Simulation summary

Task: estimate the HSEsol result for RbNaPb2Br6 (P4/mmm) (on the lattice of RbNaPb2Cl6).
Answer: calculated energy band gap 0.88 eV

Q: What does PET-MAD-S 1.6 (machine-learned potential) give for Nb2F (Fmmm)?
A: The frequency of the lowest Γ-point optical mode (negative values denote imaginary frequencies) is 138.9 cm^-1.

Q: What does PET-OMat-S (machine-learned potential) give for AlGa2N3 (Cc) (-1.5% uniaxial strain along [100], other dimensions held)?
A: The E_strained − E_unstrained is 2.890 meV atom⁻¹ and the uniaxial stress (+ tensile, − compressive) is -5.476 GPa.

Task: estimate the PBEsol result for Sc2GaN3 (Immm) (+1.2% uniaxial strain along [100]).
Answer: frequency of the lowest Γ-point optical mode (negative values denote imaginary frequencies) 109.8 cm^-1

Q: What does rVV10 give for PbGeSe3 (P3m1) (+3% biaxial strain in the (0001) plane)?
A: The V/N is 26.8 A^3/atom.

Q: What does PET-OMat-S (machine-learned potential) give for anatase TiO2 (I41/amd) (-1.5% uniaxial strain along [001])?
A: The V/N is 11.6 A^3/atom.
As measured, unstrained TiO2 (I41/amd) has a volume of 12.01 Å³/atom (diffraction).

Task: estimate the PBE result for wurtzite lithium chloride (uniaxially strained by +0.8% along [0001]).
Answer: V/N 21.0 A^3/atom
In the lab, unstrained LiCl (Fm-3m) shows a volume of 17.00 Å³/atom (diffraction).

Q: What does EAM (force field) give for trigonal CoPt3Al6 (P3m1, no. 156) ((0001) in-plane biaxial strain of +2.4%, no out-of-plane cell relaxation)?
A: The E_strained − E_unstrained is 10.86 meV atom⁻¹ and the direction-averaged in-plane stress σ_ip (positive for tension) is 3.904 GPa.

Task: estimate the LDA result for 1T-niobium ditelluride (P-3m1, no. 164) ((0001) plane strained biaxially by +3%).
Answer: mean density of states in a window of roughly ±0.2 eV centred on E_F 0.695 states/eV per atom and mean carrier speed at the Fermi energy 4.167 10⁵ m/s

Q: What does AM05 give for orthorhombic ordered Ba0.5Sr0.5RuO3 (Imm2, no. 44) ((001) plane strained biaxially by +1%)?
A: The mean density of states in a window of roughly ±0.2 eV centred on E_F is 0.522 states/eV per atom, the spin polarization P close to the Fermi level is -18.44 % and the highest spin magnetic moment among all atomic sites is 1.176 Bohr magnetons.

Q: What does PBEsol give for Ga4AsN3 (P-43m)?
A: The theoretical density is 5.946 g/cm³, the mean nearest-neighbour (NN) spacing is 2.053 Å, the a-axis length is 4.799 Å and the ⟨d⟩ from the Ga site to its 4 NNs is 2.084 Å.

Task: estimate the MACE-MPA-0 (machine-learned potential) result for rhombohedral ordered Al0.5In0.5GaO3 (R3, no. 146).
Answer: shear modulus (VRH average) 84.93 GPa, VRH-averaged elastic modulus E 220.8 GPa, second-order elastic constant C11 334.8 GPa, second-order elastic constant C12 148.6 GPa, second-order elastic constant C13 103.8 GPa and second-order elastic constant C33 284.6 GPa

Q: What does PBE give for tetragonal HfTaC2 (P4/mmm, no. 123)?
A: The frequency of the lowest Γ-point optical mode (negative values denote imaginary frequencies) is 157.4 cm^-1.

Task: estimate the GW (G₀W₀@PBE) result for wurtzite SiGe (P63mc).
Answer: calculated energy band gap 0.88 eV
As measured, Si0.5Ge0.5 (alloy, amorphous) has an optical gap of 1.43 eV (film, hydrogenated a-Si,Ge:H, about 50 at.% Ge, magnetron sputtered, Tauc plot).

Task: estimate the PBEsol result for tetragonal ordered In0.25Ga0.5Al0.25P (P-4m2, no. 115) (uniaxially strained by +4.5% along [001]).
Answer: a-axis length 3.868 Å, c-axis lattice parameter 11.65 Å, theoretical density 3.861 g/cm³, mean nearest-neighbour (NN) spacing 2.401 Å, d_min(Ga–first shell) 2.376 Å and largest Ga–ligand distance in the first coordination shell 2.389 Å

Q: What does PBEsol give for rhombohedral Li4Cu2AgAl (R-3m, no. 166)?
A: The mean density of states in a window of roughly ±0.2 eV centred on E_F is 0.354 states/eV per atom.

Task: estimate the optB88-vdW result for orthorhombic molybdenum(VI) oxide (remark: doubtful: it includes the strain energy of another functional's geometry).
Answer: heat of formation -2.18 eV per atom
When it is measured, the formation enthalpy is -745.2 kJ/mol (molybdite, 298 K).

Task: estimate the PET-OMat-S+D3(BJ) (machine-learned potential) result for Ca3Ag3As2P (P-62c).
Answer: shear modulus (VRH average) 43.29 GPa, VRH-averaged elastic modulus E 107.7 GPa, frequency of the highest optical mode at Γ in the computed cell 261.7 cm^-1 and configurational energy (P-62m ordering taken as zero) -3.037 meV atom⁻¹

Q: What does PW91 give for a sheet of MoS2?
A: The ionization energy is 5.99 eV.

Q: What does PBE give for RuIn3 (P42/mnm) (-1.5% uniaxial strain along [110])?
A: The E_strained − E_unstrained is 2.102 meV atom⁻¹ and the uniaxial stress (+ tensile, − compressive) is -1.917 GPa.

Task: estimate the PBEsol result for tetragonal ordered GaP0.8As0.2 (I-4, no. 82) (remark: without LO-TO splitting).
Answer: highest Γ-point phonon frequency 382 cm^-1

Q: What does HSE06@PBE give for monoclinic ordered MgGa0.5Al1.5O4 (C2/m, no. 12) ((100) plane strained biaxially by -0.8%)?
A: The calculated E_g^dir is 5.612 eV.

Q: What does PET-OMAD-S (machine-learned potential) give for orthorhombic MgAgCu (Imma, no. 74) (uniaxially strained by -2% along [010])?
A: The V/N is 16.2 A^3/atom.

Task: estimate the MACE-MPA-0+D3(BJ) (machine-learned potential) result for rhombohedral BTO (R3m, no. 160).
Answer: V/N 13.1 A^3/atom
Experiment gives it a volume of 12.85 Å³/atom (diffraction).